Simulation summary

We ran DFT-PBE on the (11-20) surface plane of MgGeN2 (space group #156) (9.7 Å film) and found that its mean distance to the nearest neighbour is 1.878 Å, its distance between the film's outermost nuclei is 8.624 Å and its shortest distance between two atoms is 1.757 Å.

When a 2D form of NiGaS2Br2 is calculated with DFT-HSE06 (remark: doubtful: a missing or small moment may come from starting with too little spin, or none), the magnetic moment is 0.00 μB per atom.

We ran HSEsol on CuPt-ordered InSb0.5As0.5 and found that its computed band gap is 0.00 eV. In the lab, InSb0.5As0.5 (alloy, zinc blende, F-43m) shows a band gap of 0.11 eV (film, 5 K, magneto-infrared transmission).

We ran DFT-PBEsol on anatase TiO2 (space group #141) and found that its formation energy is -3.14 eV per atom. Experiment gives TiO2 (I41/amd) a formation enthalpy of -939.7 kJ/mol (anatase, 298 K).

When a sheet of SnGeBi4Te8 (space group Cm) (2 layers) is calculated with vdW-DF2, the computed band gap is 0.00 eV.

We ran MACE-MPA-0 (machine-learned potential) on SnO2 (space group P3121) and found that its volume is 19.4 Å³ per atom. When SnO2 (P42/mnm) is measured, the volume is 11.92 Å³/atom (diffraction).

When the (10-10) surface plane of ordered Sc0.5Al0.5N (space group #166) (3.5 Å film) is calculated with DFT-PBE, the ionization energy is 4.19 eV.

We ran DFT-PBEsol on iron-site platinum in KFe2As2 (space group #139) (1 in 10) and found that its substitution energy is -0.67 eV.

We ran DFT-PBE on molybdenum-site indium in WMoSSe3 (space group #156) (1 in 4) (remark: doubtful) and found that its net spin moment of the cell is 0.000 μB and its largest spin moment on one atom is 0.000 μB.

We ran DFT-PBEsol on the (11-20) surface plane of NaBiTe2 (space group #160) (5.2 Å film) and found that its electron affinity is 4.26 eV.

When a sheet of MnFePBr (space group Pmm2) (2 layers) is calculated with rVV10, the density of states within about 0.2 eV of the Fermi level is 0.676 states/eV per atom, the spin polarisation near the Fermi level is 43.39 % and the largest spin moment on one atom is 2.458 μB.

When hydrogen-site fluorine in fluorite-type NbH2 (1 in 16) is calculated with DFT-r2SCAN, the density of states within about 0.4 eV of the Fermi level is 0.304 states/eV per atom.

When the (100) surface plane of WGeSi (space group #107) (4.9 Å film) is calculated with DFT-PBE, the surface energy is 2.06 J/m².

We ran DFT-PBEsol on a neutral silicon monovacancy in C11b WSi2 (27-atom cell, Si-rich) (remark: doubtful: it includes the strain energy of another functional's geometry) and found that its formation energy is 2.95 eV.

When Mg2ZnCd3O6 (space group #8) is calculated with DFT-PBEsol, the volume is 13.9 Å³ per atom.

When selenium-site sulfur (next to 1 In and 2 Sb) in InSb3Se2Te4 (space group #1) (1 in 6) is calculated with DFT (LDA) (remark: doubtful: it includes the strain energy of another functional's geometry), the substitution energy is -0.09 eV.